PBE predicts that BaCdOS (space group R3m) has a computed minimum direct energy gap of 1.774 eV.

HSE06 predicts that Pb₃HgSe₄ (space group R3̄m) has a computed minimum direct energy gap of 0.869 eV.

HSE06 gives CsRbGe₂Cl₆ (space group Pm) (-0.8% uniaxial strain along [100]) a computed minimum direct energy gap of 4.654 eV.

WC predicts that Ga₂AlPAs₂ (space group P3m1) has a computed minimum direct energy gap of 0.960 eV.

HSEsol gives monoclinic GaAlO₃ (+0.8% uniaxial strain along [100]) a computed minimum direct energy gap of 5.333 eV. Measurements on GaAlO3 (alloy, R-3c) find a band gap of 6.45 eV (film, XPS energy-loss onset).

mBJ predicts that Ga₅B₂N₇ (space group R3m) has a computed minimum direct energy gap of 3.446 eV.

HSE06@PBE predicts that CdZnSi₂O₆ (space group R3) has a computed minimum direct energy gap of 4.901 eV.

HSE06@PBE gives NaLaZr₂O₆ (space group Pmma) a computed minimum direct energy gap of 5.583 eV.

PBE+D3(BJ) predicts that AuAlCl₄ (space group C2/m) has a computed minimum direct energy gap of 1.855 eV.

RPBE gives WMoS2Se2 (space group R3m) (at 1 GPa) a computed minimum direct energy gap of 1.529 eV. In experiments on WMoS2Se2 (alloy, P63/mmc), the optical gap is 1.74 eV (nanostructure, UV-Vis absorbance).

HSE06@PBE gives wurtzite beryllium telluride a computed minimum direct energy gap of 3.488 eV. In the lab, BeTe (F-43m) shows a smallest direct gap of 4.1 eV (298 K).

HSE06@PBE predicts that epsilon-indium monoselenide (space group P6̄m2) has a computed minimum direct energy gap of 0.892 eV. In the lab, it shows a band gap of 1.31 eV (4 K, near-band-edge photoluminescence peak).

GW (G0W0 from PBE) predicts that galena (lead sulfide) (space group Fm3̄m) has a computed minimum direct energy gap of 0.617 eV. In experiments on PbS (Fm-3m), the smallest direct gap is 0.41 eV (rocksalt, 300 K).

r2SCAN predicts that ScInGaN₃ (space group Cm) has a computed minimum direct energy gap of 1.810 eV.

HSE06 gives rutile titanium dioxide (space group P4₂/mnm) a computed minimum direct energy gap of 3.314 eV. As measured, TiO2 (P42/mnm) has a smallest direct gap of 3.2 eV (rutile).

HSE06 gives Cs₂Zn₃ZrF₁₂ (space group R3̄m) a computed minimum direct energy gap of 6.001 eV.